r2SCAN+rVV10 predicts that BiIr₂SbS₂ [No. 4] has an enthalpy of formation of -0.46 eV/atom.
DFT (r2SCAN) predicts that LuCo₄B [No. 65] (nonmagnetic calculation) has an enthalpy of formation of -0.10 eV/atom.
DFT (r2SCAN) predicts that ScZrGe [No. 62] has an enthalpy of formation of -0.76 eV/atom.
DFT-PBE gives CsCuMn₂S₃ [No. 69] an enthalpy of formation of -0.78 eV/atom.
DFT-PBE predicts that AgAsS₂ [No. 166] has an enthalpy of formation of -0.04 eV/atom.
DFT-PBE predicts that AcPo [No. 225] has an enthalpy of formation of -1.17 eV/atom.
DFT (r2SCAN) gives Ca2CuO2Cl [R-3m] an enthalpy of formation of -2.44 eV/atom.
DFT (r2SCAN) gives LuPb3 [I4/mmm] an enthalpy of formation of -0.21 eV/atom.
DFT (r2SCAN) gives ScHf₂Nb₂N₄ [No. 166] an enthalpy of formation of -1.66 eV/atom.
r2SCAN+U gives Co2Ta4O13 [C2/m] an enthalpy of formation of -2.62 eV/atom.
DFT (r2SCAN) predicts that InVMoO₇ [No. 173] has an enthalpy of formation of -2.18 eV/atom.
r2SCANh predicts that rock salt ThN has an enthalpy of formation of -1.74 eV/atom. Measurements on ThN (Fm-3m) find a formation enthalpy of -391.2 kJ/mol (298.15 K, National Bureau of Standards selected value).
DFT (r2SCAN) gives ThPtAsN [No. 129] an enthalpy of formation of -1.14 eV/atom.
DFT-PBE predicts that UCoIr₅Zn [No. 123] has an enthalpy of formation of -0.26 eV/atom.
r2SCAN+U gives Na7Mn2Cl9F2 [Immm] an enthalpy of formation of -2.11 eV/atom.
r2SCAN+U predicts that Li₂Co₃O₆ [No. 12] has an enthalpy of formation of -1.48 eV/atom.